Computed values

S2 Ta1 in R3̄m; rev-vdW-DF2; atomic volume 19.6 Å^3/atom [expt.: S2 Ta1 (Fmm2): volume 35.06 Å³/atom (diffraction)]
ordered ZrSe₁.₂₅S₀.₇₅ in Cm, constrained to the Mo₄Se₅S₃ lattice; rev-vdW-DF2; DOS within ~0.4 eV of EF 0.563 states/eV per atom
O6 Pb2 Sn1 Zr1 in Pmm2; DFT (PBEsol); atomic volume 14.1 Å^3/atom
ordered Hf₀.₅Zr₀.₅O₂ in R3̄m, constrained to the HfTiO₄ lattice; TPSS; electron band mass 0.76 m_e
Hf1 N8 Si5 in Pm; DFT (PBEsol); harmonic average of the effective mass of holes over crystal directions 1.179 m_e
ordered Ge₀.₄Si₀.₆ in R3m, shear strain of +3.6% between the [112̄0] and [0001] directions; DFT (PBE); ⟨dNN⟩ 2.394 angstrom; shortest Ge–X distance (X in the first shell) 2.404 angstrom; longest center-to-vertex distance in the Ge coordination polyhedron 2.429 angstrom
Ge3 Pb1 in P3m1; PET-OMat-S (machine-learned potential); atomic volume 28.6 Å^3/atom
ordered W₀.₅Mo₀.₅O₃ in Cmcm, (001) in-plane biaxial strain of -4.5%; HSE06@PBE; theoretical min. direct gap 1.663 eV
Cu2 In1 O4 Sc1 in P3̄m1; r2SCAN meta-GGA; Hill shear modulus 44.30 GPa; Hill Young's modulus EH 120.6 GPa; C11 206.0 GPa; C12 77.21 GPa; C13 108.2 GPa
gamma-LiAlO₂, (001) in-plane biaxial strain of -0.8%; DFT (PBE); atomic volume 10.8 Å^3/atom [expt.: unstrained LiAlO2 (P41212): volume 10.52 Å³/atom (diffraction)]
Co1 O6 V2 in C2/m; DFT (PBEsol); theoretical bandgap 0.00 eV
ScInO3 in P63/mmc, -1.5% biaxial strain in the (10-10) plane; DFT (PBEsol); lattice parameter c 12.35 angstrom; ρ_calc 5.481 g/cm³; ⟨dNN⟩ 2.067 angstrom; shortest In–X distance (X in the first shell) 2.207 angstrom; longest center-to-vertex distance in the In coordination polyhedron 2.247 angstrom; lattice strain Δd/d0 of the (101̄0) planes 1.527 %